Simulation summary

Task: estimate the DD-PBE0 result for HfTi$_3$Si$_2$C$_6$ (P3m1) (-0.75% biaxial strain in the (0001) plane).
Answer: calculated VBM–CBM gap 1.03 eV

Task: estimate the r2SCAN result for BaRhAs$_2$ (R$\bar{3}$m).
Answer: phonon-limited basal-plane resistivity at room temperature 30.69 uOhm cm, c-axis electron-phonon resistivity at room temperature 80.48 uOhm cm, e-ph coupling constant 0.588 and mean free path of electrons at room temperature 5.306 nm

Q: What does r2SCAN give for NaAg$_4$Cl$_5$ (I4/mmm) (+1.5% uniaxial strain along [001])?
A: The atomic volume is 21.5 A^3/atom.

Task: estimate the r2SCAN result for InZn$_5$ (P4/mmm).
Answer: calculated VBM–CBM gap 0.00 eV

Q: What does PET-OMAD-S (machine-learned potential) give for Ta$_2$W$_3$C$_2$N$_3$ (P3m1)?
A: The atomic volume is 10.4 A^3/atom.

Q: What does PBEsol give for KAuSe2 (P4/mbm) (-1% biaxial strain in the (100) plane) (remark: doubtful)?
A: The mean electronic dielectric constant ε$_∞$ is 8.169 and the directionally averaged long-wavelength refractive index is 2.858.

Q: What does PET-MAD-S 1.6 (machine-learned potential) give for Ba2AuP (Fm-3m)?
A: The enthalpy of formation is -1.08 eV/atom.

Task: estimate the PBEsol result for B$_5$N$_3$P$_2$ (Imm2).
Answer: θ$_D$^el 1362 K

Task: estimate the PBEsol result for chalcopyrite magnesium germanium phosphide.
Answer: atomic volume 21.9 A^3/atom

Task: estimate the SCAN0 result for MgCd$_3$S$_3$Se (P3m1) (+2.4% biaxial strain in the (0001) plane, other dimensions held).
Answer: calculated VBM–CBM gap 2.84 eV

Task: estimate the SevenNet-l3i5 (machine-learned potential) result for Ca$_2$Cd$_3$Se$_4$Te (Cm).
Answer: θ$_D$^el 223.7 K

Q: What does r2SCAN give for Ga$_2$S$_2$Te (Cc) (-1.5% uniaxial strain along [100])?
A: The calculated VBM–CBM gap is 2.17 eV.

Task: estimate the PBEsol result for LuScTi$_2$O$_7$ (C2).
Answer: mean electronic dielectric constant ε$_∞$ 4.509 and directionally averaged long-wavelength refractive index 2.123

Task: estimate the TPSS result for Al$_2$CO (aluminum monoxycarbide) (R$\bar{3}$m) (remark: doubtful: it includes the strain energy of another functional's geometry).
Answer: enthalpy of formation -1.39 eV/atom

Q: What does PBEsol give for copper molybdate-III (P$\bar{1}$) (remark: not the ground state)?
A: The atomic volume is 11.0 A^3/atom.
Measurements on it find a volume of 11.13 Å³/atom (diffraction).

Task: estimate the PET-OMat-S (machine-learned potential) result for NaIrTe$_2$ (P6$_3$/mmc) (+0.75% biaxial strain in the (0001) plane).
Answer: atomic volume 26.7 A^3/atom

Q: What does r²SCAN-L give for Pt2Mo-type MoNi2 (Immm) (-4.5% biaxial strain in the (001) plane)?
A: The density of states within about 0.2 eV of the Fermi energy is 0.660 states/eV per atom, the average Fermi velocity is 4.010 10⁵ m/s, the energy difference ΔE with respect to the unstrained lattice is 68.51 meV per atom and the mean in-plane stress (negative in compression) is -19.59 GPa.

Task: estimate the PET-MAD-S 1.6 (machine-learned potential) result for CaTaN$_2$ (R$\bar{3}$m).
Answer: enthalpy of formation -1.46 eV/atom
When CaTaN2 (R-3m) is measured, the formation enthalpy is -643.7 kJ/mol (powder, high-temperature oxide melt drop solution calorimetry).

Task: estimate the r2SCAN result for ZrLiSi (P$\bar{6}$m2).
Answer: basal-plane resistivity scaling figure of merit (ρ$_{0λ}$) 28.88 10⁻¹⁶ Ω m² and ρ$_{0λ}$ along c 9.704 10⁻¹⁶ Ω m²

Task: estimate the HSE06 result for Ga$_3$SbN$_3$As (P3m1) (remark: without LO-TO splitting).
Answer: highest-frequency Γ mode without LO–TO splitting 733 cm⁻¹

Q: What does PET-OMat-S (machine-learned potential) give for Ca2ZnNi2 (Immm)?
A: The incompressibility is 61 GPa.

Q: What does HISS give for Ta$_4$Al (I4/m)?
A: The density of states within about 0.2 eV of the Fermi energy is 0.349 states/eV per atom.

Task: estimate the rSCAN result for K$_2$SnNbO$_6$ (Fm$\bar{3}$m).
Answer: calculated VBM–CBM gap 0.00 eV

Task: estimate the HSE06 result for SrPdP (P$\bar{6}$m2).
Answer: density of states within about 0.2 eV of the Fermi energy 0.321 states/eV per atom and average Fermi velocity 7.926 10⁵ m/s

Task: estimate the r2SCAN result for Cs$_2$SrSe$_2$O$_8$ (R$\bar{3}$m).
Answer: ω$_{max}$(Γ) of the simulation cell 911.5 cm⁻¹

Task: estimate the HSE06 result for ScTiCuGa (P4mm).
Answer: C13 91.44 GPa, C33 150.1 GPa, C44 80.45 GPa, Hill-averaged Poisson ratio 0.306, speed of sound (longitudinal, polycrystalline) 5.476 km/s and polycrystalline transverse sound velocity 2.897 km/s

Q: What does PBEsol give for Ba2N2F (C2/c) (-1% biaxial strain in the (001) plane)?
A: The frequency of the lowest Γ-point optical mode (negative values denote imaginary frequencies) is 68.70 cm⁻¹.

Q: What does r2SCAN give for CSi$_9$ (Imm2)?
A: The density of states within about 0.2 eV of the Fermi energy is 0.026 states/eV per atom, the arithmetic mean of the Voigt and Reuss shear moduli is 78.31 GPa, the Hill-averaged Young's modulus is 188.9 GPa, the Hill-averaged Poisson ratio is 0.206, the Vickers hardness predicted by an empirical model is 11.82 GPa and the speed of sound (longitudinal, polycrystalline) is 9.255 km/s.

Task: estimate the r2SCAN result for CoIr$_3$Ge$_4$ (Pm).
Answer: atomic volume 15.0 A^3/atom

Q: What does LDA give for ZnTe (zinc telluride) (P6$_4$22) (+2.25% uniaxial strain along [0001], other dimensions held) (remark: without LO-TO splitting)?
A: The highest-frequency Γ mode without LO–TO splitting is 194 cm⁻¹.
In experiments on unstrained ZnTe (zinc blende, F-43m), the highest zone-centre phonon is 177 cm⁻¹ (single crystal, 300 K, off-resonance Raman).

Task: estimate the HSE06 result for ScPtPd$_2$ (P4/mmm) (at 10 GPa).
Answer: atomic volume 14.9 A^3/atom

Task: estimate the r2SCAN result for Ca$_2$Nb$_2$O$_7$ (calcium pyroniobate) (C2/m) (remark: without LO-TO splitting).
Answer: highest-frequency Γ mode without LO–TO splitting 881 cm⁻¹